First-principles data

HSE06+D3 predicts that Cu2TeBr6 in R-3, No. 148 ([1-100] axis strained uniaxially by +1.2%) has a calculated minimum direct band gap of 2.574 eV and a strain energy of 0.394 meV atom⁻¹. HSE06+D3(BJ) gives SiP (silicon monophosphide) in P-3m1, No. 164 (-2% biaxial strain parallel to (0001)) a calculated minimum direct band gap of 2.857 eV. Experimentally, unstrained SiP (Cmc21) has a band gap of 1.71 eV. HSE gives Ga2Al2N3As in Cmm2, No. 35 (lattice fixed to that of Ga2Al2N3P) a calculated minimum direct band gap of 0.408 eV. vdW-DF3-opt1 gives CsNaS in P-6m2, No. 187 a calculated minimum direct band gap of 1.861 eV. v2-sregTM gives Ra2YBiO6 in C2/m a calculated minimum direct band gap of 2.375 eV. PBEsol+D3 gives LiCa2NTe in P4/mmm a calculated minimum direct band gap of 0.240 eV. HSE gives ZnO (zinc monoxide) in R3m, No. 160 a calculated minimum direct band gap of 2.459 eV. In experiments on ZnO (P63mc), the band gap is 3.34 eV. HSEsol gives PbTiF6 in Fm-3m a calculated minimum direct band gap of 5.484 eV, a hole effective mass (harmonic mean over directions) of 0.664 m₀, an arithmetic mean of the Voigt and Reuss shear moduli of 18.39 GPa, a Young's modulus (Voigt–Reuss–Hill average) of 49.81 GPa, an elastic modulus C11 of 139.1 GPa and an elastic modulus C12 of 15.84 GPa.